DFT results

With PBEsol, we obtain for rhombohedral CoAlF₆ (space group R3̄) a density of states within about 0.2 eV of the Fermi level of 0.775 states/eV per atom, a spin polarisation near the Fermi level of -100 %, a shear modulus (Hill average) of 45.48 GPa, a Young's modulus (Hill average) of 93.51 GPa, an elastic constant C11 of 81.74 GPa and an elastic constant C12 of -26.83 GPa.
Calculations on trigonal PbHgSe (space group P3m1) with PBEsol yield a density of 9.527 g/cm³, a mean distance to the nearest neighbour of 2.963 Å, a lattice constant c of 5.301 Å and a mean distance from the Pb site to its 6 nearest neighbours of 3.049 Å.
With r2SCAN, we obtain for trigonal Ti₂VSiC₄ (space group P3m1) a formation energy of -0.22 eV per atom.
With CHGNet 0.3.0 (machine-learned potential), we obtain for monoclinic ordered Al₀.₅In₀.₅P₀.₂₅As₀.₇₅ (space group C2/m) ((001) biaxial strain, ε = +2.4%) an energy relative to the unstrained cell of 15.98 meV/atom and a mean in-plane stress, positive in tension of 1.913 GPa.
Calculations on tetragonal ordered AgGa₀.₅In₀.₅S₂ (space group I4̄) with HSE06 yield a calculated band gap of 1.86 eV.
With LDA, we obtain for triclinic InTeI (space group P1̄) a calculated band gap of 0.90 eV.
With BEEF-vdW, we obtain for monoclinic InAt₃ (space group C2/m) an electron effective mass of 0.22 electron masses.
Calculations on monoclinic Nb₂Cd₃O₈ (space group C2/m) with PBEsol yield a lowest optical phonon at the zone centre (negative if imaginary) of 53.13 cm⁻¹, a mean electronic relative permittivity of 4.297 and a long-wavelength refractive index (mean over directions) of 2.073.
Calculations on tetragonal ZnAgCuPt (space group P4mm) with PBEsol yield a formation energy of -0.16 eV per atom.
Calculations on PbO2 (space group C2/m) (+3% uniaxial strain along [010], other dimensions held) with PET-OMat-S (machine-learned potential) yield a lowest optical phonon at the zone centre (negative if imaginary) of 69.60 cm⁻¹.
Calculations on Al4AsSb3 (space group P3m1) with LDA yield a volume of 26.8 Å³ per atom.
Calculations on hcp Ru with r2SCAN yield a volume of 13.5 Å³ per atom. As measured, it has a volume of 13.55 Å³/atom (diffraction).
Calculations on monoclinic Zn₇Se₂Te₅ (space group C2/m) with AM05 yield a density of states within about 0.4 eV of the Fermi level of 0.192 states/eV per atom.
Calculations on tetragonal ordered MgSi₀.₅Ge₀.₅As₂ (space group I4̄) with mBJ+SOC yield a calculated smallest direct gap of 1.904 eV.
With HSE06, we obtain for orthorhombic HfCaO₃ (space group Imma) a volume of 12.8 Å³ per atom.
Calculations on rhombohedral BiSrCaAsO₆ (space group R3) with HSE06 yield a calculated smallest direct gap of 3.990 eV.